Computed values

| formula | space group | case | functional | remark | result | lab value |
|---|---|---|---|---|---|---|
| C₇H₅P | #7 | under 1.5 GPa | HSE06+D3 | - | length of lattice vector a 3.752 Å; b-axis length 5.578 Å; cell parameter along the c axis 13.49 Å; ρ 1.414 g/cm3; average nearest-neighbor distance 1.162 Å; shortest bond length from C to its first coordination sphere 1.066 Å | - |
| IrCo₆Ni₅ | #65 | +4.5% [001] uniaxial strain | r2SCAN meta-GGA | - | length of lattice vector a 3.609 Å; b-axis length 9.878 Å; cell parameter along the c axis 7.559 Å; ρ 10.34 g/cm3; average nearest-neighbor distance 2.429 Å; shortest bond length from Ir to its first coordination sphere 2.479 Å | - |
| Hf3GeO | Cmcm | -2.4% uniaxial strain along [100] | r2SCAN meta-GGA | - | length of lattice vector a 3.384 Å; b-axis length 11.10 Å; cell parameter along the c axis 8.455 Å; ρ 13.06 g/cm3; average nearest-neighbor distance 2.353 Å; shortest bond length from Ge to its first coordination sphere 2.684 Å | - |
| CuV3O8 | C2/m | -1% biaxial strain in the (010) plane | r2SCAN meta-GGA | - | length of lattice vector a 8.152 Å; b-axis length 5.589 Å; cell parameter along the c axis 6.296 Å; ρ 3.996 g/cm3; average nearest-neighbor distance 1.732 Å; shortest bond length from Cu to its first coordination sphere 1.879 Å | - |
| Hg₃Zn₅S₆Te₂ | #156 | - | r2SCAN meta-GGA | - | length of lattice vector a 4.077 Å; cell parameter along the c axis 26.79 Å; ρ 5.926 g/cm3; average nearest-neighbor distance 2.421 Å; shortest bond length from S to its first coordination sphere 2.301 Å; distance from sulfur to the furthest atom in its first coordination sphere 2.557 Å | - |
| BeSn₂ZnTe₄ | #12 | biaxial ε_∥ = -2%, (001) plane | DFT (PBEsol) | - | length of lattice vector a 14.28 Å; b-axis length 4.018 Å; cell parameter along the c axis 7.041 Å; ρ 6.861 g/cm3; average nearest-neighbor distance 2.805 Å; shortest bond length from Be to its first coordination sphere 2.697 Å | - |
| HfZr₂S₃Te₃ | #8 | biaxial ε_∥ = -1.2%, (001) plane | r2SCAN+D3(BJ) | - | length of lattice vector a 19.47 Å; b-axis length 3.741 Å; cell parameter along the c axis 6.576 Å; ρ 5.852 g/cm3; average nearest-neighbor distance 2.638 Å; shortest bond length from S to its first coordination sphere 2.478 Å | - |
| ScGeBiTe₄ | - | isolated sheet | HSE06 hybrid DFT | - | length of lattice vector a 4.251 Å; average nearest-neighbor distance 2.952 Å; separation of the outermost nuclei along the surface normal 10.63 Å; shortest bond length from Sc to its first coordination sphere 2.850 Å; distance from scandium to the furthest atom in its first coordination sphere 3.097 Å | - |
| BaCuBiS3 | P21/m | - | r2SCAN meta-GGA | - | length of lattice vector a 8.713 Å; b-axis length 4.056 Å; cell parameter along the c axis 8.875 Å; ρ 5.533 g/cm3; average nearest-neighbor distance 2.648 Å; conventional-cell β 104.4 degrees | - |
| Sr₄TlV₃O₁₂ | #139 | - | PBE+U | - | length of lattice vector a 7.988 Å; cell parameter along the c axis 8.108 Å | - |
| C8H14O4 | P1 | +0.5% biaxial strain in the (010) plane | rVV10 | - | length of lattice vector a 5.613 Å; b-axis length 6.126 Å; cell parameter along the c axis 6.536 Å; ρ 1.371 g/cm3; average nearest-neighbor distance 1.104 Å; shortest bond length from C to its first coordination sphere 1.098 Å | - |
| V₂CrRuN₄ | #156 | - | r2SCAN meta-GGA | - | length of lattice vector a 2.754 Å; cell parameter along the c axis 10.61 Å; ρ 7.409 g/cm3; average nearest-neighbor distance 2.041 Å; shortest bond length from N to its first coordination sphere 1.998 Å; distance from nitrogen to the furthest atom in its first coordination sphere 2.179 Å | - |
| Sc₂CI₂ | #164 | - | HSE06+D3 | - | length of lattice vector a 3.632 Å; cell parameter along the c axis 10.20 Å; ρ 5.070 g/cm3; average nearest-neighbor distance 2.613 Å; shortest bond length from Sc to its first coordination sphere 2.405 Å; distance from scandium to the furthest atom in its first coordination sphere 2.405 Å | - |
| Sr₃AsClBr₂ | #123 | biaxial ε_∥ = -1%, (001) plane | HSE06 hybrid DFT | - | length of lattice vector a 6.113 Å; cell parameter along the c axis 6.299 Å; ρ 3.760 g/cm3; average nearest-neighbor distance 3.057 Å; shortest bond length from Cl to its first coordination sphere 3.057 Å; distance from chlorine to the furthest atom in its first coordination sphere 3.057 Å | - |
| NiVO₄ | #13 | -1.5% [010] uniaxial strain | r2SCAN meta-GGA | - | length of lattice vector a 4.336 Å; b-axis length 5.293 Å; cell parameter along the c axis 4.812 Å; ρ 5.222 g/cm3; average nearest-neighbor distance 1.822 Å; shortest bond length from Ni to its first coordination sphere 1.892 Å | - |
| Zn4InPbSi2As8 | Amm2 | -1% uniaxial strain along [010] | r2SCAN meta-GGA | - | length of lattice vector a 8.119 Å; b-axis length 8.056 Å; cell parameter along the c axis 11.46 Å; ρ 5.489 g/cm3; average nearest-neighbor distance 2.421 Å; shortest bond length from In to its first coordination sphere 2.630 Å | - |
| L12 FePt₃ | #221 | - | r2SCAN meta-GGA | not the ground state | length of lattice vector a 3.891 Å; ρ 18.08 g/cm3; average nearest-neighbor distance 2.751 Å; shortest bond length from Pt to its first coordination sphere 2.751 Å; distance from platinum to the furthest atom in its first coordination sphere 2.751 Å | a = 3.9 Å (cP4), density = 18.42 g/cm³ (isoferroplatinum, calculated from X-ray cell) |
| Co₇GeSi₆ | #123 | - | DFT (PBEsol) | - | length of lattice vector a 2.718 Å; cell parameter along the c axis 20.22 Å; ρ 7.263 g/cm3; average nearest-neighbor distance 2.384 Å | - |
| BaPtGe₃ | #107 | - | r2SCAN meta-GGA | - | length of lattice vector a 4.596 Å; cell parameter along the c axis 10.24 Å; ρ 8.447 g/cm3; average nearest-neighbor distance 2.716 Å | a = 4.564, c = 10.234 Å (293 K, diffraction) |
| CuZnP₂O₇ | #5 | - | r2SCAN meta-GGA | - | length of lattice vector a 6.694 Å; b-axis length 8.202 Å; cell parameter along the c axis 4.534 Å; ρ 4.231 g/cm3; average nearest-neighbor distance 1.603 Å | - |
| CeCu₂Si₂ | #139 | under 8 GPa | r2SCAN meta-GGA | - | length of lattice vector a 3.988 Å; cell parameter along the c axis 9.576 Å; ρ 7.053 g/cm3; average nearest-neighbor distance 2.474 Å; shortest bond length from Cu to its first coordination sphere 2.346 Å; distance from copper to the furthest atom in its first coordination sphere 2.346 Å | CeCu2Si2 (ThCr2Si2 type, I4/mmm) at ambient pressure: a = 4.105, c = 9.933 Å |
| TeS | #1 | under 1 GPa | DFT (PBEsol) | - | length of lattice vector a 3.981 Å; b-axis length 4.069 Å; cell parameter along the c axis 10.51 Å; ρ 5.329 g/cm3; average nearest-neighbor distance 2.393 Å; distance from sulfur to the furthest atom in its first coordination sphere 2.552 Å | - |
| CuScSeTe | #160 | -1.5% [11-20] uniaxial strain | r2SCAN meta-GGA | - | length of lattice vector a 4.351 Å; cell parameter along the c axis 19.97 Å; ρ 4.849 g/cm3; average nearest-neighbor distance 2.574 Å; shortest bond length from Se to its first coordination sphere 2.550 Å; distance from selenium to the furthest atom in its first coordination sphere 2.641 Å | - |
| MgCu₄In | #216 | - | r2SCAN meta-GGA | - | length of lattice vector a 6.989 Å; ρ 7.651 g/cm3; average nearest-neighbor distance 2.609 Å | a = 7.059 Å (X-ray diffraction) |